Calculated properties

| Crystal | Space group | Case | Theory | Mean atomic volume [A^3/atom] | observed |
|---|---|---|---|---|---|
| PtNiGeSi | P21/m, #11 | uniaxial strain ε = +3% along [010] | GGA-PBEsol | 14.2 | - |
| PdSeS | P21/c, #14 | -2.4% (010) biaxial strain | GGA-PBEsol | 20.3 | - |
| cesium sodium indium chloride | P4/mmm, #123 | 8 GPa | LDA | 23.0 | - |
| Sc3AlN4 | C2/m | - | r²SCAN | 10.6 | - |
| cubic rhenium trioxide | - | +1% (110) biaxial strain | WC | 13.5 | unstrained ReO3 (Pm-3m): volume 13.02 Å³/atom (diffraction) |
| ordered Si0.5Ge0.5 | P21/m, #11 | +1% (001) biaxial strain | Tersoff (force field) | 21.6 | - |
| MgMnO2 | C2/m, #12 | - | rigid-ion Morse (force field) | 10.2 | - |
| GaAl6NAs6 | Cm, #8 | - | AM05 | 20.9 | - |
| AlBNP | P-6m2, #187 | - | r2SCAN+D3(BJ) | 14.6 | - |
| ordered GaAs0.5Sb0.5 | R3m, #160 | uniaxial strain ε = +3% along [0001] | GGA-PBEsol | 26.1 | - |
| Pt2PdNiSi4 | Pm | - | GGA-PBE | 14.5 | - |
| ZnSiN2 | P21/c | -1.5% biaxial strain in the (001) plane | SevenNet-l3i5 (machine-learned potential) | 10.9 | - |